DFT results

DFT-r2SCAN predicts that the (103) facet of La₃RhSn intermetallic (Pnma) has a specific surface energy of 0.81 J m-2.

DFT-r2SCAN gives the cesium manganese hydride CsMnH₃ (P6₃/mmc) a theoretical Kane parameter E_p for the transition across the lowest direct bandgap of 0.00 eV.

DFT-r2SCAN gives the (2-1-13) surface of YGaO3 (R-3) a specific surface energy of 0.84 J m-2.

r2SCAN0 gives the barium bismuth tantalum oxide Ba₂BiTaO₆ (C2/m) a theoretical energy gap of 4.49 eV. Experimentally, Ba2BiTaO6 (R-3) has a band gap of 3.2 eV (film, 40 nm, optical absorption).

r2SCAN with the gap of HSE06, with independent particles predicts that InSe (R3m) has a n_max at 1550 nm of 3.02.

DFT-HSE06 predicts that the cesium dysprosium beryllium telluride CsDyBeTe₃ (Cmcm) (remark: 4f levels left out) has a theoretical energy gap of 1.96 eV.

r2SCAN+rVV10, from the optical spectrum gives InSb₄Te₇ (P3̄m1) an ω_p,intra of 1.46 eV.

DFT-r2SCAN gives LaHfPd₆ intermetallic (Fm3̄m) a rigidity modulus of 70 GPa and a modulus of elasticity in tension of 184 GPa.